Calculated properties

- InAl2N3 (space group Cmc21), (010) surface: r2SCAN surface energy 2.0 J m⁻²
- FeSi (space group No. 221): r2SCAN+DMFT at 600 K with a fixed double counting (remark: with mostly assumed scattering) electronic thermal conductivity at 600 K from DMFT 20.7 W m-1 K-1
- PdSe (210) surface (space group No. 84): r2SCAN surface energy 0.8 J m⁻²
- CsEr2Cu3Se5 (space group No. 63): HSE06 (remark: 4f levels left out) computed direct band gap 2.23 eV, computed SOC-corrected band gap 2.06 eV
- Y3Se4 (space group No. 12): r2SCAN+rVV10 shear modulus G 40 GPa, Young's modulus 100 GPa
- Mo12NiSi3 (space group No. 47): r2SCAN+rVV10 bulk modulus K 271 GPa
- Y3AgAl3 (space group No. 12): G₀W₀@r2SCAN G0W0 electron lifetime at 2 eV 4.0 fs, electron λ_inel (2 eV, G₀W₀) 1.2 nm, electron λ_inel (5 eV, G₀W₀) 0.3 nm, inelastic lifetime τ of 2 eV holes in the G0W0 approximation 2.0 fs, inelastic mean free path (IMFP) of 2 eV holes from G₀W₀ 0.8 nm
- alpha-AlF3 (space group R-3c), (10-10) surface: r2SCAN surface energy 1.1 J m⁻²
- CuGePS (space group No. 160), temperature: 600, bands: hse06, doping: 19: Boltzmann transport in two models of scattering (r2SCAN's bands fitted to HSE06's, with spin-orbit coupling) two-signed Seebeck coefficient at 600 K -191 μV/K
- wurtzite-derived Zn2SbN3 (100) surface: r2SCAN surface energy 1.2 J m⁻²
- Ti3Mn2In (001) surface (space group No. 123), spin-restricted: r2SCAN work function φ 4.0 eV
- MgHgS2 (space group P-4m2): r2SCAN atomic volume 24 Å³/atom
- BiAl(BO3)2 (space group No. 5): DD-r2SCANH with spin-orbit coupling computed bandgap 6.9 eV
- La2GaN3 (10-1) surface (space group No. 15): r2SCAN surface energy 1.1 J m⁻²
- BaCa2MgSi2O8 (space group No. 147): r2SCAN, Reuss's bound at 300 K BR (300 K, r2SCAN) 108.5 GPa
- ScNi5 (space group F-43m): r2SCAN maximum local magnetic moment 0.86 μ_B, Js 0.36 T, abs(P(EF)) 79 %, min(E_non-FM) − EFM 16 meV per magnetic atom
- GdPb3 (space group Pm-3m): Meep, on r2SCAN+rVV10 polarization extinction ratio (PER) of the wire grid at 365 nm 26.9 dB, transmittance of the wire-grid polariser at a wavelength of 365 nm 71 %
- chalcopyrite CuGaS2: HSE06 valence band complexity factor Nv*K* from HSE06 1.1, HSE06 hole effective mass along the lightest direction 0.67 m0, maximum effective mass of holes over all directions with the HSE06 hybrid functional 0.92 m0, smallest HSE06 direct gap between the top two valence bands near the band edge 0.05 eV, assured valence-band Fermi surface complexity factor Nv*K* from HSE06 1.1, assured DOS mass md* for holes from HSE06 0.85 m0
- Rb2MoO4 (space group C2/m): r2SCANh atomic volume 20 Å³/atom; vs experiment: volume 20.24 Å³/atom (diffraction)
- Ag2CdSiTe4 (space group No. 82): r2SCAN computed bandgap 1.0 eV
- BaSnGe3O9 (space group P-6c2): phonons at Γ and the response to a field (r2SCAN) relative permittivity εr (static, AMSET input) 8.8, effective PO phonon energy ħω_PO 41 meV
- FeAlSi (space group P4mm): r2SCAN bulk modulus K 116 GPa
- SrZnBi2 (116) surface (space group No. 139): r2SCAN+rVV10 surface energy 0.7 J m⁻²
- ThWSi2 (space group No. 62): r2SCAN atomic volume 19 Å³/atom
- β-W: r2SCAN atomic volume 16 Å³/atom; vs experiment: volume 16.42 Å³/atom (diffraction)
- AsHS2 (space group No. 33), start: r²SCAN: GW (G₀W₀@r2SCAN) computed bandgap 4.1 eV
- Y3AlO6 (space group No. 36): HSE06 κ_lat (a axis, 300 K, HSE06 BTE) 4.58 W m-1 K-1, HSE06-BTE κl ∥ b at 300 K 3.22 W m-1 K-1, HSE06 κph(300 K) along the crystallographic c axis from the Peierls–Boltzmann equation 5.88 W m-1 K-1, cutoff MFP giving half of the total lattice thermal conductivity at 300 K by the BTE with the HSE06 hybrid functional 35.8 nm, average isotopically pure lattice thermal conductivity at 300 K (BTE, HSE06) 4.56 W m-1 K-1, fraction of the scattering of heat-carrying phonons arising from four-phonon (4ph) processes in an HSE06 Boltzmann transport calculation at 300 K 6.9 %
- SmCuAl (space group P-62m): r2SCAN crystal density 6.74 g/cc, decomposition energy (negative if stable) -31 meV/atom, Fermi-level density of states 0.63 per eV per atom
- Y4P2Cl3 (space group No. 164): vdW-DF-cx crystal density 4.14 g/cc, decomposition energy (negative if stable) 38 meV/atom, Fermi-level density of states 0.36 per eV per atom
- X2-Y2SiO5: a photodiode's simulation (drift-diffusion, with HSE06's gap and AMSET on r2SCAN's bands) η × f_3dB 0.00 GHz, photodiode quantum efficiency (QE) at 193 nm 0.00 %
- Na3BiO(OH)4·2H2O (space group P-1): r2SCAN ε∞ 2.76
- ordered Mg2.5Zn0.5N2 (space group No. 59): HSE06 κL along the highest-κL direction (BTE, HSE06, 300 K) 7.99 W m-1 K-1